WC run on CdPbSSe in P6_3mc, hexagonal, -2.25% [0001] uniaxial strain, lateral dimensions fixed finished: calculated electronic band gap = 1.0 eV
HSE06@PBE run on CdGeO7Si2 in C2, monoclinic, in the CdSnSi2O7 lattice finished: calculated electronic band gap = 3.9 eV
PBE run on In3Sn in Cmmm, +1.5% biaxial strain in the (010) plane, other dimensions held finished: calculated electronic band gap = 0.0 eV; vs experimental value: unstrained In3Sn (I4/mmm): band gap = 0 eV (a metal, no gap)
GW (G₀W₀@PBE) run on zinc-blende SeZn in F-43m, cubic, biaxially strained by +1.5% in the (001) plane finished: calculated electronic band gap = 2.2 eV; vs experimental value: unstrained SeZn (zincblende, F-43m): band gap = 2.7 eV (298 K)
HSE06@PBE run on Rb2Se3 in Cmc2_1, orthorhombic finished: calculated electronic band gap = 1.4 eV
GW (G₀W₀@PBE) run on NSc in P6_3mc, hexagonal, in the GaN lattice finished: calculated electronic band gap = 3.9 eV; vs experimental value: unstrained NSc (Fm-3m): band gap = 0.9 eV
r2SCAN run on MoS8V3 in C2/m, monoclinic finished: calculated electronic band gap = 0.0 eV
AM05+SOC run on SnGe in P63/mmc finished: calculated electronic band gap = 0.0 eV
HSEsol run on SSe5Sn3 in P3m1, trigonal, in the Pt3SSe5 lattice finished: calculated electronic band gap = 0.0 eV; vs experimental value: unstrained SSe5Sn3 (alloy, P-3m1): optical gap = 1.41 eV (300 K, piezoreflectance)
B3LYP run on GeO4Sn in P2/c, monoclinic, biaxially strained by -1.2% in the (100) plane finished: calculated electronic band gap = 4.0 eV
PBE run on Hf2O8TiV in Pmmm, orthorhombic finished: calculated electronic band gap = 0.0 eV
LDA run on GeNi6Pt2Si7 in Pm, monoclinic, biaxially strained by -1% in the (001) plane finished: calculated electronic band gap = 0.0 eV